Calculated properties

HgCd2S2Te (space group No. 44) | DFT (r2SCAN) | crystal density 5.980 g/cc | mean NN distance 2.611 Å | lattice parameter a 4.346 Å | unit cell dimension b 4.352 Å | lattice parameter c 18.12 Å | Hg-site bond length averaged over the 4 nearest neighbours 2.701 Å
InAgS2 (space group No. 166) | DFT-PBEsol | crystal density 6.215 g/cc | mean NN distance 2.661 Å | lattice parameter a 3.761 Å | lattice parameter c 18.77 Å | Ag-site bond length averaged over the 6 nearest neighbours 2.707 Å [experimental value: a = 3.76, c = 19.364 Å (diffraction); InAgS2 (chalcopyrite, I-42d): density 5 g/cm³ (X-ray)]
Pt3Al (space group P-6m2) | DFT (r2SCAN) | crystal density 16.96 g/cc | mean NN distance 2.597 Å | lattice parameter a 2.836 Å | lattice parameter c 8.604 Å | Pt-site bond length averaged over the 12 nearest neighbours 2.803 Å [experimental value: Pt3Al (phase not stated): density 17.453 g/cm³ (X-ray)]
PtCaTe (space group No. 109) | DFT (r2SCAN) | crystal density 8.040 g/cc | mean NN distance 2.808 Å | lattice parameter a 4.312 Å | Ca-site bond length averaged over the 12 nearest neighbours 3.371 Å
cubic CdO2, -3.6% biaxial strain in the (110) plane | DFT (r2SCAN) | crystal density 6.591 g/cc | mean NN distance 1.737 Å | shortest Cd–neighbor distance in the first coordination shell 2.233 Å | d_max from Cd to its first coordination shell 2.321 Å | ε⊥ (normal to the (110) plane) 4.406 %
SrCaF4 (space group P4/mmm) | DFT (r2SCAN) | crystal density 3.813 g/cc | mean NN distance 2.407 Å | average distance between Ca and its 8 nearest neighbours 2.393 Å | average distance between Sr and its 8 nearest neighbours 2.474 Å
Zr3CuN (space group No. 47) | DFT (r2SCAN) | crystal density 6.782 g/cc | mean NN distance 2.380 Å | lattice parameter a 3.236 Å | unit cell dimension b 4.328 Å | lattice parameter c 6.141 Å | Cu-site bond length averaged over the 12 nearest neighbours 3.114 Å
Pt2NiIn (space group P4/mmm) | DFT (r2SCAN) | crystal density 15.43 g/cc | mean NN distance 2.763 Å | lattice parameter a 3.976 Å | lattice parameter c 3.838 Å | Ni-site bond length averaged over the 12 nearest neighbours 2.779 Å
TiNb2CN2 (space group No. 139) | DFT (r2SCAN) | crystal density 7.122 g/cc | mean NN distance 2.127 Å | lattice parameter a 3.095 Å | lattice parameter c 13.32 Å | Nb-site bond length averaged over the 6 nearest neighbours 2.202 Å
Al2GaIn2N5 (space group No. 119) | DFT (r2SCAN) | crystal density 5.611 g/cc | mean NN distance 1.975 Å | lattice parameter a 3.276 Å | lattice parameter c 23.35 Å | N-site bond length averaged over the 4 nearest neighbours 2.016 Å
SnAg2In2Sb (space group No. 99) | DFT (r2SCAN) | crystal density 7.850 g/cc | mean NN distance 3.007 Å | lattice parameter a 4.452 Å | lattice parameter c 7.318 Å | In-site bond length averaged over the 9 nearest neighbours 3.159 Å
Ga8AuCuAg2 (space group No. 139) | DFT (r2SCAN) | crystal density 7.823 g/cc | mean NN distance 2.534 Å | lattice parameter a 5.956 Å | lattice parameter c 12.37 Å | average distance between Cu and its 8 nearest neighbours 2.494 Å | average distance between Au and its 8 nearest neighbours 2.642 Å
GaZnZrCa (space group No. 216) | DFT (r2SCAN) | crystal density 5.362 g/cc | mean NN distance 2.992 Å | lattice parameter a 6.911 Å | Zr-site bond length averaged over the 8 nearest neighbours 2.992 Å
GaAgHf (space group No. 38) | DFT (r2SCAN) | crystal density 11.06 g/cc | mean NN distance 2.723 Å | lattice parameter a 3.087 Å | unit cell dimension b 4.474 Å | lattice parameter c 7.742 Å | Hf-site bond length averaged over the 14 nearest neighbours 3.019 Å
MoRu5 (space group P-62m) | DFT (r2SCAN) | crystal density 12.04 g/cc | mean NN distance 2.657 Å | lattice parameter a 4.724 Å | lattice parameter c 4.291 Å | Mo-site bond length averaged over the 12 nearest neighbours 2.703 Å
BaAuZn2Ga (space group Imm2) | DFT (r2SCAN) | crystal density 7.916 g/cc | mean NN distance 2.792 Å | lattice parameter a 4.668 Å | unit cell dimension b 4.711 Å | lattice parameter c 10.20 Å | Au-site bond length averaged over the 4 nearest neighbours 2.644 Å
PbSn5O8 (space group No. 2) | r2SCAN+rVV10 | crystal density 6.597 g/cc | mean NN distance 2.073 Å | lattice parameter a 4.897 Å | unit cell dimension b 5.852 Å | lattice parameter c 8.187 Å | average distance between Sn and its 3 nearest neighbours 2.085 Å
PtSrSi3 (space group No. 107) | DFT (r2SCAN) | crystal density 6.588 g/cc | mean NN distance 2.594 Å | lattice parameter a 4.326 Å | lattice parameter c 9.885 Å | Pt-site bond length averaged over the 5 nearest neighbours 2.435 Å [experimental value: a = 4.313 Å (X-ray powder diffraction)]
Mg4STe3 (space group No. 8) | DFT (r2SCAN) | crystal density 3.469 g/cc | mean NN distance 2.628 Å | unit cell dimension b 4.426 Å | lattice parameter c 7.667 Å | β (conventional cell) 100.3 ° | Mg-site bond length averaged over the 4 nearest neighbours 2.716 Å
Sn2Pt2Rh (space group No. 164) | DFT (r2SCAN) | crystal density 12.67 g/cc | mean NN distance 2.660 Å | lattice parameter a 4.465 Å | lattice parameter c 5.545 Å | Sn-site bond length averaged over the 8 nearest neighbours 2.819 Å
Al5Ag (space group No. 1) | DFT-PBEsol | crystal density 4.090 g/cc | mean NN distance 2.799 Å | lattice parameter a 2.859 Å | unit cell dimension b 5.651 Å | lattice parameter c 6.567 Å | Ag-site bond length averaged over the 12 nearest neighbours 2.859 Å
Be4CdS4Se (space group No. 160) | DFT (r2SCAN) | crystal density 3.512 g/cc | mean NN distance 2.163 Å | lattice parameter a 3.576 Å | lattice parameter c 45.55 Å | Be-site bond length averaged over the 4 nearest neighbours 2.161 Å
ZnSrSi2N4 (space group No. 82) | DFT (r2SCAN) | crystal density 4.656 g/cc | mean NN distance 1.893 Å | lattice parameter a 5.004 Å | lattice parameter c 7.554 Å | Sr-site bond length averaged over the 4 nearest neighbours 2.439 Å
zincblende MgTe, +0.8% biaxial strain in the (001) plane | DFT (r2SCAN) | crystal density 3.722 g/cc | mean NN distance 2.803 Å | shortest Mg–neighbor distance in the first coordination shell 2.803 Å | d_max from Mg to its first coordination shell 2.803 Å | ε⊥ (normal to the (001) plane) -1.134 % [experimental value: unstrained MgTe (phase not stated): density 3.86 g/cm³]
AlMgBF8 (space group No. 8) | rVV10 | crystal density 2.502 g/cc | mean NN distance 1.587 Å | lattice parameter a 9.308 Å | unit cell dimension b 5.370 Å | lattice parameter c 5.685 Å | β (conventional cell) 90.07 °
AlCuTi (space group No. 71) | DFT (r2SCAN) | crystal density 5.267 g/cc | mean NN distance 2.537 Å | lattice parameter a 4.175 Å | unit cell dimension b 5.593 Å | lattice parameter c 7.474 Å | Cu-site bond length averaged over the 11 nearest neighbours 2.707 Å
Fe2YMg2 (space group No. 139) | DFT (r2SCAN) | crystal density 4.177 g/cc | mean NN distance 2.577 Å | lattice parameter a 4.143 Å | lattice parameter c 11.54 Å | Fe-site bond length averaged over the 5 nearest neighbours 2.633 Å
Al3Rh2Mo (space group No. 123) | DFT (r2SCAN) | crystal density 7.652 g/cc | mean NN distance 2.592 Å | lattice parameter a 2.943 Å | lattice parameter c 9.587 Å | Mo-site bond length averaged over the 8 nearest neighbours 2.750 Å
MgLu3O (space group Pm-3m) | DFT-PBEsol | crystal density 9.317 g/cc | mean NN distance 2.519 Å | lattice parameter a 4.653 Å | Lu-site bond length averaged over the 2 nearest neighbours 2.326 Å
AsO (space group P-1) | rVV10 | crystal density 4.735 g/cc | mean NN distance 1.901 Å | average distance between O and its 2 nearest neighbours 1.901 Å
Fe2Sb2O7 (space group No. 12) | DFT-PBEsol (remark: not the ground state) | crystal density 5.125 g/cc | mean NN distance 1.950 Å | unit cell dimension b 8.656 Å | lattice parameter c 5.430 Å | Sb-site bond length averaged over the 4 nearest neighbours 1.954 Å
Pb3ZnTe4 (space group C2/m) | DFT (r2SCAN) | crystal density 7.801 g/cc | mean NN distance 3.050 Å | lattice parameter a 14.87 Å | unit cell dimension b 4.465 Å | lattice parameter c 7.808 Å | β (conventional cell) 100.5 °